DFT results

Task: estimate the revPBE result for cubic PbS₃Ti (Pm3̄m).
Answer: volume per atom 22.4 Å³/atom

Task: estimate the HSE06@PBE result for a 2D slab of BrNZr (biaxially strained in plane by -2%).
Answer: ionisation energy 6.85 eV

Task: estimate the hybrid DFT (HSE06) result for monoclinic S₄SnV (P2/m) (using the VSnSe₄ cell parameters).
Answer: highest spin magnetic moment among all atomic sites 1.194 Bohr magnetons

Task: estimate the DFT (PBEsol) result for hexagonal Pt₂Si (P6̄2m) (-3% [11̄00] uniaxial strain).
Answer: volume per atom 14.4 Å³/atom
Experimentally, unstrained Pt2Si (I4/mmm) has a volume of 15.49 Å³/atom (diffraction).

Q: What does DFT (PBE) give for monoclinic C₂HfSn (Cm) (applied [010]–[001] shear of +3%)?
A: The average nearest-neighbour interatomic distance is 2.183 Å, the shortest Hf–neighbor distance in the first coordination shell is 2.175 Å and the longest center-to-vertex distance in the Hf coordination polyhedron is 2.192 Å.

Q: What does optB88-vdW give for hexagonal Al₂B₂N₃Sb (P6̄m2)?
A: The near-Fermi-level density of states (DOS, window half-width ≈ 0.2 eV) is 0.504 states/eV per atom.

Task: estimate the DFT (PBE) result for orthorhombic NbS₈Ti₂V (Pmmm).
Answer: near-Fermi-level density of states (DOS, window half-width ≈ 0.4 eV) 0.474 states/eV per atom, spin polarization around the Fermi energy 31.29 % and highest spin magnetic moment among all atomic sites 0.852 Bohr magnetons

Task: estimate the PBE+U result for trigonal KMo₂NiO₈ (P3̄m1).
Answer: volume per atom 17.4 Å³/atom

Task: estimate the DFT (PBEsol) result for trigonal CdCu₂O₄Sn (P3̄m1).
Answer: volume per atom 14.5 Å³/atom

Q: What does DFT (PBEsol) give for tetragonal Ca₂NbO₆Sn (I4/m)?
A: The volume per atom is 12.8 Å³/atom.

Task: estimate the RPBE result for KBiNb2O6 (P4/mmm) (at 5 GPa).
Answer: near-Fermi-level density of states (DOS, window half-width ≈ 0.2 eV) 0.414 states/eV per atom

Task: estimate the BLYP result for monoclinic Bi₂MgO₆Sn (Cm) (remark: doubtful: it includes the strain energy of another functional's geometry).
Answer: heat of formation -1.64 eV/atom

Q: What does PBE+D3(BJ) give for Sb2GaPAs2 (Imm2)?
A: The near-Fermi-level density of states (DOS, window half-width ≈ 0.2 eV) is 0.265 states/eV per atom.

Task: estimate the DFT (PBE) result for rhombohedral Ge₃In₄O₁₄Si (R3̄m).
Answer: a-axis lattice constant 6.956 Å, cell parameter along the c axis 16.80 Å, density 6.575 g cm⁻³, average nearest-neighbour interatomic distance 1.938 Å, shortest Ge–neighbor distance in the first coordination shell 1.901 Å and longest center-to-vertex distance in the Ge coordination polyhedron 1.922 Å

Q: What does GFN1-xTB (tight binding) give for monoclinic Pb₃Se₂Te (C2/m) (ordered Immm structure)?
A: The volume per atom is 27.3 Å³/atom.

Q: What does LAK give for tetragonal GeO₄Zr (P4̄m2) (remark: doubtful)?
A: The reciprocal of the direction-averaged inverse hole effective mass is 1.565 mₑ.

Q: What does SCAN give for SnGe (Imm2)?
A: The near-Fermi-level density of states (DOS, window half-width ≈ 0.2 eV) is 0.084 states/eV per atom.

Task: estimate the PBE+D3(BJ) result for rhombohedral AlInSe₂Te (R3m).
Answer: density 5.781 g cm⁻³, average nearest-neighbour interatomic distance 2.701 Å, a-axis lattice constant 3.834 Å, cell parameter along the c axis 28.92 Å and mean distance between the aluminum site and the 6 closest atoms 2.642 Å

Task: estimate the DFT (PBEsol) result for orthorhombic Al₃B₈Mg (Pmmm).
Answer: bulk modulus 186 GPa

Task: estimate the DFT (PBEsol) result for Co3Ir (Pmm2) (+1% biaxial strain in the (001) plane).
Answer: near-Fermi-level density of states (DOS, window half-width ≈ 0.2 eV) 1.126 states/eV per atom, spin polarization around the Fermi energy -21.21 % and highest spin magnetic moment among all atomic sites 1.836 Bohr magnetons

Q: What does rigid-ion Morse (force field) give for monoclinic Ge₄O₁₆Si₂SnZr (Cm) (uniaxial strain ∥ [001]: -2.4%, transverse dimensions constant)?
A: The strain energy is 8.774 meV per atom and the uniaxial stress σ (positive in tension) is -12.28 GPa.

Task: estimate the rSCAN result for a 2D slab of OSn (+1% in-plane uniaxial strain perpendicular to the shortest lattice vector) (remark: doubtful: it relaxed to a cell whose proportions differ from the given one's by over 8%).
Answer: ionisation energy 5.73 eV

Q: What does DFT (PBEsol) give for LuCu5 (F-43m) (+1% biaxial strain in the (001) plane)?
A: The near-Fermi-level density of states (DOS, window half-width ≈ 0.2 eV) is 0.538 states/eV per atom, the strain energy is 1.025 meV per atom and the mean in-plane normal stress in the tension-positive convention is 1.450 GPa.

Q: What does DFT (LDA) give for Pb4AsTe2Br (P-1) (P-1 order) (remark: doubtful: it includes the strain energy of another functional's geometry)?
A: The total energy with respect to the C2/m-ordered phase is 0.332 meV per atom.

Q: What does DFT (LDA) give for orthorhombic Al₄TaTi (Amm2)?
A: The near-Fermi-level density of states (DOS, window half-width ≈ 0.2 eV) is 0.407 states/eV per atom.

Q: What does hybrid DFT (HSE06) give for tetragonal CuH₃K (I4/mcm) (+3% isotropic strain within the (001) plane)?
A: The calculated electronic band gap is 0.00 eV.

Q: What does hybrid DFT (HSE06) give for a 2D slab of GeS₂Se₂Sn?
A: The calculated electronic band gap is 1.13 eV.

Q: What does DFT (LDA) give for tetragonal GeNi₂Pt₂Si₃ (P4mm) (+2% isotropic strain within the (001) plane)?
A: The near-Fermi-level density of states (DOS, window half-width ≈ 0.2 eV) is 0.287 states/eV per atom.

Task: estimate the SCAN result for trigonal C₆GeSi₅ (P3m1) (using the SnSi₅C₆ cell parameters).
Answer: conduction-band effective mass 0.45 mₑ

Task: estimate the GFN1-xTB (tight binding) result for trigonal CSi₃ (P3m1) (+1% [0001] uniaxial strain).
Answer: minimum optical phonon frequency ω_min at the Γ point (imaginary modes negative) 131.1 cm-1

Task: estimate the PBE+D3(BJ) result for TiSSe (P3m1).
Answer: near-Fermi-level density of states (DOS, window half-width ≈ 0.2 eV) 0.252 states/eV per atom and average v_F 3.672 10⁵ m/s

Q: What does hybrid DFT (HSE06) give for tetragonal Li₂Se₂V (P4̄m2) (ferromagnetic (001) sheets with alternating magnetization)?
A: The magnetization M is 0.00 μB/atom.